Calculated properties

hybrid DFT (HSE06) run on ordered BeTe₀.₇₅Se₀.₂₅ [I4̄2m, tetragonal] finished: theoretical band gap = 2.73 eV
DD-RSH-CAM with spin-orbit coupling run on cubic perovskite strontium metasilicate finished: theoretical band gap = 6.12 eV
r2SCAN+rVV10 run on Cs₂MgInBr₆ [Fm3̄m, cubic] finished: theoretical band gap = 0.00 eV
G0W0 with spin-orbit coupling run on Ba₂La₃Ti₃NbO₁₅ [P3c1, trigonal] finished: theoretical band gap = 4.92 eV
hybrid DFT (HSE06) run on Ge₃Te₂Se [P3̄m1, trigonal] finished: theoretical band gap = 0.42 eV
HSEsol run on NiAs-type MgTe [P63/mmc] finished: theoretical band gap = 1.48 eV; vs experiment: MgTe (phase not stated): band gap = 3.49 eV
HSEsol run on Na₂HgSnS₄ [I4̄, tetragonal] finished: theoretical band gap = 2.59 eV
hybrid DFT (HSE06) run on Bi₄SnTe₇ [P3̄m1, trigonal] finished: theoretical band gap = 0.67 eV
DD-RSH-CAM with spin-orbit coupling run on AgInS2 [Pna21] finished: theoretical band gap = 2.10 eV; vs experiment: band gap = 1.96 eV (orthorhombic, single crystal)
DD-RSH-CAM with spin-orbit coupling run on YScSe₃ [Cmcm, orthorhombic] finished: theoretical band gap = 0.98 eV
DFT (r2SCAN) run on MnRuGe [C2/m, monoclinic] finished: theoretical band gap = 0.00 eV
DFT (r2SCAN) run on Zr₆MnBi₂ [P6̄2m, hexagonal] finished: theoretical band gap = 0.00 eV
DD-RSH-CAM run on wurtzite-derived Mg₂PN₃ finished: theoretical band gap = 6.06 eV; vs experiment: optical gap = 5.0 eV (at an unstated temperature, by diffuse reflectance spectroscopy)
r2SCAN+rVV10 run on AgSnTe₂ [P4/mmm, tetragonal] finished: theoretical band gap = 0.00 eV
hybrid DFT (HSE06) run on double perovskite Sr₂HoSbO₆ (remark: 4f levels left out) finished: theoretical band gap = 5.71 eV
DFT (r2SCAN) run on MgZnSnO4 [P4122] finished: theoretical band gap = 2.90 eV
DFT (r2SCAN) run on BaSr₂MgSi₂O₈ [P3̄m1, trigonal] finished: theoretical band gap = 5.76 eV
HSE06+D3 run on PtSiSb [Pbca] finished: theoretical band gap = 0.43 eV
DFT (r2SCAN) run on Ni₈Pd₃As₄ [Fm3̄m, cubic] finished: theoretical band gap = 0.00 eV
G0W0 with spin-orbit coupling run on RbInTe₂ [I4/mcm, tetragonal] finished: theoretical band gap = 2.13 eV
hybrid DFT (HSE06) run on BaZnCl₄ [Pbcn, orthorhombic] finished: theoretical band gap = 6.25 eV
GW (G0W0@r2SCAN) run on KNa₂Sb [Fm3̄m, cubic], start: r²SCAN finished: theoretical band gap = 2.03 eV; vs experiment: band gap = 1.0 eV
hybrid DFT (HSE06) run on PbSiO₄ [P3₁21, trigonal] finished: theoretical band gap = 3.02 eV
hybrid DFT (HSE06) run on Ca₃AsN [Pnma, orthorhombic] finished: theoretical band gap = 1.68 eV